First-principles data

When Nb$_{3}$WAl$_{2}$C$_{2}$ (niobium tungsten aluminum carbide) (P3m1, no. 156) is calculated with vdW-DF-cx, the volume is 14.2 Å3/atom.
We ran r²SCAN on MgCdZn4Se6 (P3m1) (-2.25% uniaxial strain along [1-100]) and found that its volume is 24.1 Å3/atom.
We ran CHGNet 0.3.0+D3(BJ) (machine-learned potential) on laitakarite (Bi$_{4}$Se$_{3}$) (R$\bar{3}$m, no. 166) (-2% equibiaxial strain in (10$\bar{1}$0)) and found that its volume is 30.1 Å3/atom. Measurements on unstrained Bi4Se3 (R-3m) find a volume of 30.08 Å³/atom (diffraction).
When the Ru-Mo-Ni-Al compound Ru$_{2}$MoNiAl$_{4}$ (P4mm, no. 99) is calculated with HSE06, the volume is 13.3 Å3/atom.
When TcCuF$_{6}$ (technetium copper fluoride) (R$\bar{3}$, no. 148) (+1.5% equibiaxial strain in (0001)) is calculated with r²SCAN, the volume is 12.4 Å3/atom.
When CoPtF$_{6}$ (cobalt platinum fluoride) (P$\bar{3}$1c, no. 163) is calculated with PBEsol, the volume is 11.7 Å3/atom. Measurements on CoPtF6 (R-3) find a volume of 12.46 Å³/atom (diffraction).
We ran PET-OMat-S (machine-learned potential) on the Ti-Pb compound Ti$_{5}$Pb$_{3}$ (P6$_{3}$/mcm, no. 193) (ε_[0001] = +1.2%, uniaxial) and found that its volume is 20.5 Å3/atom.
When the Ru-Rh-Ni compound Ru$_{7}$Rh$_{2}$Ni (P3m1, no. 156) (-1.5% equibiaxial strain in (0001)) is calculated with PBEsol, the volume is 12.8 Å3/atom.